Computed values

formula	symmetry	system	theory	remark	result	experiment
B1 rubidium hydride	-	+1.5% equibiaxial strain in (001), other strain components zero	DFT (PBEsol)	without LO-TO splitting	top zone-centre optical mode 446 1/cm	-
WMo4S10	Cm	-	GLLB-SC	-	computed band gap 1.23 eV	Mo0.8W0.2S2 (alloy): optical gap 1.82 eV (band-gap emission energy, mechanically exfoliated monolayer, photoluminescence)
Na2PbO2	P212121	-	DFT (PBEsol)	-	average volume per atom 16.7 Å3/atom	-
InAlO3	Cm	-	MACE-MPA-0 (machine-learned potential)	-	average volume per atom 11.8 Å3/atom	-
Ni2NBr	P3m1	under an applied pressure of 5 GPa	r2SCAN+rVV10	-	DOS near EF (about ±0.2 eV) 0.913 states/eV per atom	-
hexagonal gallium(III) phosphide	-	-	r2SCAN meta-GGA	without LO-TO splitting	top zone-centre optical mode 375 1/cm	GaP (F-43m): highest zone-centre phonon 366 cm⁻¹ (300 K, infrared reflectivity)
tungstic oxide	Pm-3m	-0.75% biaxial strain parallel to (110)	rVV10	doubtful	conduction-band effective mass 0.25 m0	unstrained WO3 (P21/c): electron mass 0.9 m_e (298 K, approximate value)
InB2N2P	Imm2	-	DFT (PBEsol)	-	ρ 3.289 g/cm³; mean nearest-neighbour distance 1.646 Å; unit-cell parameter a 2.562 Å; lattice parameter b 5.235 Å; c-axis length 14.71 Å; average distance from the In site to its first coordination shell 2.126 Å	-
HgHF	F-43m	-	DFT (PBE)	-	average volume per atom 13.9 Å3/atom	-
neodymium orthoferrite	Pm-3m	under an applied pressure of 20 GPa	LAK	not the ground state	DOS near EF (about ±0.2 eV) 1.253 states/eV per atom; spin polarisation near the Fermi level 71.09 %; highest spin moment of any atom 3.171 μB	NdFeO3 (orthorhombic perovskite, Pnma) at ambient pressure: ordered moment 4.6 μB (for Fe, neutron diffraction)
Hf3ZrO8	Pmm2	+1.6% biaxial strain in the (100) plane	PET-MAD-S 1.6 (machine-learned potential)	-	average volume per atom 11.4 Å3/atom	-
Cu6ZnGe	P-6m2	-	DFT-LDA	-	DOS near EF (about ±0.2 eV) 0.297 states/eV per atom	-
NaAs	P212121	-	PET-OMat-S (machine-learned potential)	-	average volume per atom 24.9 Å3/atom	-
Sr3NbTi2O9	P4/mmm	-3% biaxial strain in the (001) plane	DFT (PBE)	-	unit-cell parameter a 3.868 Å; c-axis length 12.19 Å; ρ 5.420 g/cm³; mean nearest-neighbour distance 2.105 Å; d_min(Nb–first shell) 1.934 Å; distance from niobium to the furthest atom in its first coordination sphere 2.037 Å	-
alpha-PbO2-type SnO2	Pbcn	-1.5% uniaxial strain along [100]	r2SCAN meta-GGA	-	strain-induced change in total energy 1.283 meV/atom; stress along the uniaxial loading direction (positive for tension) -2.238 GPa	-
InGa2AlO6	Cm	-	DFT (PBE)	-	d_min(O–first shell) 1.839 Å; distance from oxygen to the furthest atom in its first coordination sphere 2.204 Å	-
Sn2Mo2SSe7	P3m1	-	rev-vdW-DF2	-	DOS near EF (about ±0.4 eV) 0.475 states/eV per atom	-
Ta5N6	P6_3/mcm	-0.5% [11-20] uniaxial strain	DFT (PBE)	-	average strain perpendicular to the loading direction 0.127 %	-
Mg2SnGeO6	R3	+1% biaxial strain parallel to (11-20)	rigid-ion Morse (force field)	-	strain-induced change in total energy 2.386 meV/atom; average in-plane stress (tensile positive) 3.612 GPa	-
cesium hexabromoselenate	Fm-3m	+1.2% [111] uniaxial strain	PBE+D3	-	strain-induced change in total energy 0.333 meV/atom; stress along the uniaxial loading direction (positive for tension) 0.240 GPa	-
zirconium mononitride	P-6m2	-	r2SCAN+rVV10	doubtful: it includes the strain energy of another functional's geometry	formation energy -1.67 eV per atom	ZrN (Fm-3m): formation enthalpy -87 kcal/mol (298 K)
SbBN2	P-3m1	-	r2SCAN+rVV10	without LO-TO splitting	top zone-centre optical mode 759 1/cm	-
CoNiCuAl3	Cmcm	under an applied pressure of 6 GPa	EAM (force field)	-	average volume per atom 12.7 Å3/atom	-
Ruddlesden-Popper La2CoO4	I4/mmm	-	DFT (PBE)	-	unit-cell parameter a 3.838 Å; c-axis length 12.82 Å; ρ 7.044 g/cm³; mean nearest-neighbour distance 2.151 Å; d_min(O–first shell) 1.919 Å; distance from oxygen to the furthest atom in its first coordination sphere 2.334 Å	-